Computed values

Q: What does WC give for MoC2 in #191 (on the lattice of MoB2)?
A: The density of states N(E) averaged over approximately EF ± 0.2 eV is 0.695 states/eV per atom and the average Fermi velocity is 6.005 10⁵ m/s.

Task: estimate the r2SCAN result for KSc2NbO6 in #146.
Answer: formation energy -3.26 eV atom⁻¹

Task: estimate the PBEsol result for A15 V3Au (+1% uniaxial strain along [110]).
Answer: volume per atom 13.9 Å^3/atom
As measured, unstrained V3Au (Pm-3m) has a volume of 15.57 Å³/atom (diffraction).

Q: What does PBEsol give for Np2Te5 in #137 (+1.5% uniaxial strain along [110], other dimensions held)?
A: The calculated E_gap is 0.00 eV.

Q: What does r2SCAN+D3(BJ) give for CClN in #59 (at 3 GPa)?
A: The electron effective mass is 0.77 mₑ.

Task: estimate the MACE-MPA-0 (machine-learned potential) result for MoRuAl in #187.
Answer: second-order elastic constant C44 21.51 GPa, Voigt-Reuss-Hill Poisson ratio ν_VRH 0.406, speed of sound (longitudinal, polycrystalline) 6.237 km/s, isotropic aggregate VS 2.477 km/s and θD^el 341.0 K

Q: What does HSE06 give for MgHgGe2As4 in #82?
A: The volume per atom is 24.9 Å^3/atom.

Q: What does MACE-MPA-0 (machine-learned potential) give for Sc2SbTe in R-3m?
A: The incompressibility is 60 GPa.